MoWCSi (P3m1, #156) | r²SCAN | E_f: -0.04 eV/atom
PtHfSi (Pnma, #62) | PET-OMAD-S (machine-learned potential) | G_VRH: 93.20 GPa | Hill Young's modulus EH: 239.8 GPa | Poisson's ratio (Hill): 0.287 | aggregate compressional wave velocity VP: 4.704 km/s | speed of sound (shear waves, polycrystal): 2.572 km/s | Debye temperature (elastic): 340.4 K
face-centered cubic iridium, uniaxially strained by +3.6% along [001] | MEAM (force field) | atomic volume: 14.4 Å³/atom; vs lab value: unstrained Ir (Fm-3m): volume 14.15 Å³/atom (diffraction)
ε-zirconium(II) hydride (I4/mmm, #139) | GGA-PBEsol | length of lattice vector a: 3.522 angstrom | c: 4.312 angstrom | crystal density: 5.790 g cm⁻³ | mean nearest-neighbour distance: 2.065 angstrom; vs lab value: a = 3.527, c = 4.476 Å (body-centred tetragonal, X-ray diffraction), density 5.61 g/cm³ (298 K)
rock-salt strontium monoselenide, uniaxially strained by -2.4% along [110] | GGA-PBEsol | harmonic mean of the directional hole effective masses: 0.398 m₀ | G_VRH: 29.83 GPa | Hill Young's modulus EH: 74.05 GPa | strain energy Es: 3.525 meV per atom | uniaxial stress σ (positive in tension): -1.549 GPa
pyrite-type RuS2 (Pa-3) | GGA-PBE | atomic volume: 15.0 Å³/atom; vs lab value: volume 14.72 Å³/atom (diffraction)
MgCN2 (R-3m), -1.2% biaxial strain in the (0001) plane | HSE06@PBE | calculated energy band gap: 4.97 eV
gamma-titanium monoaluminide (P4/mmm, #123), uniaxially strained by -2.4% along [110] | GGA-PBEsol | electron-phonon coupling constant λ: 0.457 | electron mean free path λ (300 K): 4.995 nm